Simulation summary

We ran GGA-PBEsol on MnAuCuAl (F-43m) and found that its maximum local spin moment is 3.522 Bohr magnetons, its magnetocrystalline anisotropy K per atom (K > 0 for an easy axis) is 0.000 meV atom⁻¹, its MAE per unit volume (positive for easy-axis anisotropy) is 0.000 MJ/m³ and its orbital contribution to the magnetic moment of the most magnetic element is 0.009 Bohr magnetons. We ran HSE on the (010) surface of monoclinic Gd2O7Si2 (P21/c, No. 14) (16.5 Å film) and found that its maximum local spin moment is 6.928 Bohr magnetons. When the (11-20) surface of trigonal Cl6InMgV (P312, No. 149) (9.5 Å film) is calculated with HSE, the maximum local spin moment is 1.843 Bohr magnetons. We ran HSE on the (010) surface of orthorhombic O3VZn (Cmcm, No. 63) (15.2 Å film) and found that its maximum local spin moment is 0.788 Bohr magnetons. We ran r2SCAN+D3(BJ) on an atomically thin sheet of monoclinic S10Sn3V2 (C2/m, No. 12) (2 layers) and found that its maximum local spin moment is 1.107 Bohr magnetons. When SrRuFeO6 (P312) is calculated with OFR2 (remark: doubtful: the moment doesn't fit the electron count, so bands are partly filled on this k-mesh), the maximum local spin moment is 2.060 Bohr magnetons. We ran vdW-DF-cx on NiWO4 (P2/c) (remark: not the ground state) and found that its maximum local spin moment is 1.533 Bohr magnetons. In the lab, it shows an ordered moment of 2.25 μB (for Ni, by neutron diffraction, on a single crystal). When V substituting for W in Ba2ZnWO6 (Fm-3m) (1 in 4) is calculated with mBJ, the maximum local spin moment is 0.155 Bohr magnetons. When tetragonal MnSn4Te5 (I4, No. 79) is calculated with GGA-PBEsol, the maximum local spin moment is 4.157 Bohr magnetons. When the (010) surface of MnBiS2Cl (Pnma) (7.7 Å film) is calculated with r²SCAN (remark: not the ground state), the maximum local spin moment is 4.449 Bohr magnetons. We ran GGA-PBEsol on a rhenium-on-vanadium substitution in zircon O4ScV (1 in 8) (remark: doubtful: two programs disagree under PBEsol) and found that its maximum local spin moment is 0.706 Bohr magnetons. We ran HISS on rhombohedral NaS2Tm (R-3m, No. 166) and found that its maximum local spin moment is 1.992 Bohr magnetons. We ran DFT-LDA on an atomically thin sheet of monoclinic Br6ReTl2 (C2/m, No. 12) (1 layer) (remark: not the ground state) and found that its maximum local spin moment is 2.318 Bohr magnetons. We ran HSE03 on a thin (11-20)-oriented layer of FeO2Pt (about 8 Å thick (on the ordered crystal's own axes), with Co for the outermost Fe) and found that its maximum local spin moment is 2.476 Bohr magnetons. When the (11-20) surface of rhombohedral CrFrSe2 (R-3m, No. 166) (7.7 Å film) is calculated with LAK, the maximum local spin moment is 3.305 Bohr magnetons. We ran r2SCAN+D3(BJ) on orthorhombic HoIS (Pmmn, No. 59) and found that its maximum local spin moment is 3.939 Bohr magnetons. We ran HSE on orthorhombic ClO3SeTb (Pnma, No. 62) and found that its maximum local spin moment is 5.889 Bohr magnetons. When monoclinic FeRbSe2 (C2/c, No. 15) is calculated with GGA-PBEsol, the maximum local spin moment is 2.743 Bohr magnetons. When it is measured, the ordered moment is 2.66 μB (for Fe, by neutron diffraction). We ran r²SCAN on tetragonal Ba3N2NiO (P4/mmm, No. 123) and found that its maximum local spin moment is 1.080 Bohr magnetons. We ran HSE on the (010) surface of orthorhombic ClErO3Se (Pnma, No. 62) (6.9 Å film) and found that its maximum local spin moment is 2.957 Bohr magnetons. When cubic BaFeNbO6Pb (F-43m, No. 216) is calculated with MGGAC, the maximum local spin moment is 4.208 Bohr magnetons. When the (110) surface of cubic CrCs2F6 (Fm-3m, No. 225) (12.6 Å film) is calculated with HSE, the maximum local spin moment is 1.938 Bohr magnetons. When trigonal Mo3S7TeTi (P3m1, No. 156) is calculated with HSE, the maximum local spin moment is 0.588 Bohr magnetons. We ran r2SCAN+D3(BJ)-ATM on monoclinic O7V2Y2 (C2/m, No. 12) and found that its maximum local spin moment is 0.829 Bohr magnetons.